Calculated properties

| Compound | Space group | System | Theory | Volume [Å³/atom] | experiment |
|---|---|---|---|---|---|
| blue gold (AuIn2) | - | +1.5% axial strain in the [111] direction | r2SCAN | 24 | unstrained AuIn2 (Fm-3m): volume 22.91 Å³/atom (diffraction) |
| ZrAu4 | I4/m | - | HSEsol+SOC | 17 | - |